With r²SCAN+rVV10, we obtain for Br₆GeMgRb₂ in P2₁, monoclinic a volume of 31.1 Å³/atom.
With HSE06, we obtain for Bi₂CdO₆Zr in R3, rhombohedral a volume of 15.1 Å³/atom.
Calculations on AsBaBiMg in Imm2, orthorhombic with r²SCAN+rVV10 yield a volume of 30.2 Å³/atom.
With r2SCAN, we obtain for C₃Ca₂Li₂O₉ in Amm2, orthorhombic a volume of 11.4 Å³/atom.
With r2SCAN, we obtain for CsF₆GaKLi in R3̄m, rhombohedral a volume of 14.0 Å³/atom.
With r2SCAN, we obtain for CdIn₂P₄Si in I4̄2m, tetragonal a volume of 23.4 Å³/atom.
Calculations on LiPt₂Zn in P6̄m2, hexagonal with r2SCAN yield a volume of 14.2 Å³/atom.
Calculations on Hf₂S in P6₃/mmc, hexagonal with HSE06+D3 yield a volume of 18.6 Å³/atom.
With r2SCAN, we obtain for Cu3NbS4 in I-42m a volume of 18.7 Å³/atom. As measured, Cu3NbS4 (P-43m) has a volume of 20.80 Å³/atom (294 K, diffraction).
With r2SCAN, we obtain for O₄TaTl₃ in P6₃/m, hexagonal a volume of 24.7 Å³/atom.
Calculations on B₂BeO₈Sn₄ in P4̄, tetragonal with r2SCAN yield a volume of 15.7 Å³/atom.
Calculations on As₃S₆Sb in P1̄, triclinic with r²SCAN+rVV10 yield a volume of 24.3 Å³/atom.
Calculations on Na2BaAs2 in I4/mmm with r2SCAN yield a volume of 27.1 Å³/atom.
With r²SCAN+rVV10, we obtain for Cl₂Hg₃Se₂ in P4̄m2, tetragonal a volume of 28.0 Å³/atom. When Cl2Hg3Se2 (I213) is measured, the volume is 26.56 Å³/atom (diffraction).
With r²SCAN+D4, we obtain for Li3YBi2Se2S4 in P-3m1 a volume of 21.7 Å³/atom.
With r2SCAN, we obtain for LaAl3C3 in P63/mmc a volume of 13.4 Å³/atom.
Calculations on erniggliite (As₂S₆SnTl₂) with rev-vdW-DF2 yield a volume of 25.7 Å³/atom. When it is measured, the volume is 25.17 Å³/atom (diffraction).
Calculations on H₄LaPd in P6̄, hexagonal with r²SCAN+rVV10 yield a volume of 12.0 Å³/atom.
With r2SCAN, we obtain for ordered K₀.₄Na₀.₆AuH₃ in I4/mmm, tetragonal a volume of 12.6 Å³/atom.
With r²SCAN+rVV10, we obtain for CrCsI₃ in C2/c, monoclinic a volume of 38.8 Å³/atom.
With r²SCAN+rVV10, we obtain for La₄O₄STe in P4/mmm, tetragonal a volume of 20.8 Å³/atom.
Calculations on BHTc₂ in P6₃/mmc, hexagonal with r2SCAN yield a volume of 9.2 Å³/atom.
With r2SCAN, we obtain for LiPtO2 in C2/m a volume of 10.6 Å³/atom.
With optB86b-vdW, we obtain for GaI₃Mg in R3̄, rhombohedral a volume of 36.0 Å³/atom.
Calculations on Cl₆Rb₃Tb in R3, rhombohedral with r2SCAN yield a volume of 36.0 Å³/atom.
Calculations on AsLi₆Si in P6̄m2, hexagonal with r²SCAN+rVV10 yield a volume of 16.2 Å³/atom.
With r2SCAN, we obtain for P₂SiSr in I4̄2d, tetragonal a volume of 23.0 Å³/atom.
With r²SCAN+rVV10, we obtain for CeKO₆SbSr in F4̄3m, cubic a volume of 14.6 Å³/atom.
Calculations on HN₃Ti₄ in Pm3̄m, cubic with r2SCAN yield a volume of 9.4 Å³/atom.
With r²SCAN+rVV10, we obtain for Mg₃NNa in P6₃/mmc, hexagonal a volume of 19.6 Å³/atom.
Calculations on Ta2B2O7(C2O4) in Cm with r²SCAN+rVV10 yield a volume of 17.2 Å³/atom.
Calculations on Mo₂O₈ScTl in P3̄m1, trigonal with r²SCAN+rVV10 yield a volume of 17.6 Å³/atom.